| formula | symmetry | system | method | remark | top zone-centre optical mode [cm-1] | experiment |
|---|---|---|---|---|---|---|
| PbS | P21/m | at 3 GPa | PET-OMAD-S (machine-learned potential) | without LO-TO splitting | 252 | PbS (Fm-3m) at ambient pressure: highest zone-centre phonon 65.04 cm⁻¹ (300 K, zone-centre TO phonon) |
| rhombohedral Pd3MoSe5 | R3 | - | PBEsol | without LO-TO splitting | 276 | - |
| Al5P2As2Sb | R3m | at 6 GPa | PBEsol | without LO-TO splitting | 466 | - |
| monoclinic ordered ZrTe0.75Se0.25 | C2 | - | HSE06 | without LO-TO splitting | 239 | - |
| CsVCl6 | C2/m | - | PET-OMat-S (machine-learned potential) | without LO-TO splitting | 335 | - |
| tetragonal HfGaSe | P4/nmm | - | PBEsol | without LO-TO splitting | 226 | - |
| tetragonal Cs2ZrBr5I | I4mm | under biaxial strain of +1.6% in the (100) plane | PBEsol | without LO-TO splitting | 226 | - |
| monoclinic PbGe3O8 | P2/m | - | r2SCAN | without LO-TO splitting | 817 | - |
| rhombohedral CdPb2As2 | R-3m | at the lattice parameters of CdSn2As2 | LDA | without LO-TO splitting | 173 | - |
| orthorhombic ordered ZrSe0.5S0.5 | Imma | - | PET-OMat-S (machine-learned potential) | without LO-TO splitting | 280 | - |
| AlB2-type TiB2 | - | - | CHGNet 0.3.0 (machine-learned potential) | without LO-TO splitting | 636 | - |
| TiPd2 | I4/mmm | +3% uniaxial strain along [100] | r2SCAN | without LO-TO splitting | 210 | - |
| SbTeO | I4/mmm | - | SevenNet-0 (machine-learned potential) | doubtful: it relaxed to a cell whose proportions differ from the given one's by over 8%; without LO-TO splitting | 316 | - |
| rhombohedral Ti2CoIr3 | R-3m | - | r2SCAN | doubtful: the cells may be in different spin or electronic states, so their differences needn't come from the stated change; without LO-TO splitting | 333 | - |
| tetragonal AgHg2AlSe4 | I-42m | - | r2SCAN | without LO-TO splitting | 342 | - |
| hexagonal NbAuAl | P63/mmc | - | r2SCAN | without LO-TO splitting | 328 | - |
| orthorhombic TiSe2 | Pbcn | under biaxial strain of -1.6% in the (001) plane | PBEsol | without LO-TO splitting | 325 | - |
| tetragonal Mg2AgAlTe4 | I-42m | - | r2SCAN | without LO-TO splitting | 308 | - |
| tetragonal V7W | I4/mmm | - | PET-OMat-S (machine-learned potential) | without LO-TO splitting | 270 | - |
| tetragonal HfTe | I41md | applied [110]–[001] shear of +6.75% | LDA+SOC | without LO-TO splitting | 198 | - |
| Ge5S2Se3 | I4/mmm | - | MACE-MPA-0 (machine-learned potential) | without LO-TO splitting | 219 | - |
| monoclinic Sr2Sb2O5 | C2/m | - | LDA | doubtful: it relaxed to a cell whose proportions differ from the given one's by over 8%; without LO-TO splitting | 572 | - |
| rhombohedral TiCuAl2 | R3m | - | PET-OMat-S (machine-learned potential) | without LO-TO splitting | 326 | - |
| hexagonal ScN | P63/mmc | at the lattice parameters of YN | PBEsol | without LO-TO splitting | 432 | ScN (Fm-3m): highest zone-centre phonon 340.7 cm⁻¹ (film, spectroscopic ellipsometry) |
| cubic Be3HgTe4 | P-43m | - | HSE06 | without LO-TO splitting | 478 | - |
| monoclinic Rb2KInBr4 | P2/m | - | PBEsol | without LO-TO splitting | 118 | - |
| tetragonal IrNiCu | I4mm | pressure: 2.5 GPa | HSE06 | without LO-TO splitting | 268 | - |
| Sc3Pd2Ni | P4/mmm | -2% uniaxial strain along [110] | r2SCAN | without LO-TO splitting | 243 | - |
| monoclinic Cu2MnGeSe3Te | Cm | - | PBEsol | without LO-TO splitting | 240 | - |
| trigonal FrK2F3 | P-3m1 | uniaxially strained by +1.2% along [0001] | SG4 | without LO-TO splitting | 262 | - |
| AlN | P42/mnm | - | r2SCAN | without LO-TO splitting | 835 | AlN (F-43m): highest zone-centre phonon 646 cm⁻¹ (film, infrared spectroscopic ellipsometry) |
| monoclinic W2Ta3 | C2/m | - | r2SCAN | without LO-TO splitting | 184 | - |